Simulation summary

Crystal	Space group	Method	Cell volume per atom [Å³/atom]	expt.
BiTaO4	I41/amd, No. 141	HSE06 hybrid DFT	15.7	BiTaO4 (Pnna): volume = 13.72 Å³/atom (diffraction)